Computed values

Mg4Pt3AuGa2 intermetallic (space group No. 5) (+2% (001) biaxial strain) was studied in DFT-r2SCAN, where its lowest ω_opt(Γ) (< 0 if imaginary) equals 49.27 cm-1.
wolframite-type scandium orthotantalate was studied in DFT-PBEsol, where its lowest ω_opt(Γ) (< 0 if imaginary) equals 112.7 cm-1, its orientation-averaged phonon thermal conductivity at 300 K equals 8.425 W/(m·K) and its orientation-averaged phonon thermal conductivity at 300 K for isotopically pure material equals 8.428 W/(m·K).
Within HSE06+D3, Hf2SnS6 (space group P-3m1) is found to have a calculated energy band gap of 2.0 eV.
titanium molybdenum tungsten carbide (Ti4MoWC4) (space group No. 6) (+1.5% (001) biaxial strain) was studied in DFT-PBEsol (remark: without LO-TO splitting), where its highest-frequency Γ mode without LO–TO splitting equals 689 cm-1.
CsRb2NbSe3Te (space group No. 8) (+2% uniaxial deformation along [010]) was studied in PET-OMat-S (machine-learned potential), where its cell volume per atom equals 42 A^3/atom.
Measurements on unstrained CaO (Fm-3m) find a volume of 13.95 Å³/atom (298 K, diffraction). rock-salt CaO (space group Fm-3m) (-0.8% uniaxial strain along [110]) was studied in rev-vdW-DF2, where its cell volume per atom equals 14 A^3/atom.
GaAl2P3 (space group P3m1) (-1.2% biaxial strain in the (0001) plane) was studied in PET-MAD-S 1.6+D3(BJ) (machine-learned potential), where its cell volume per atom equals 20 A^3/atom.
rubidium manganese iodide (Rb2MnI4) (space group No. 139) (-1.5% (001) biaxial strain) was studied in M06-SX, where its net magnetization equals 0.0 μB per atom.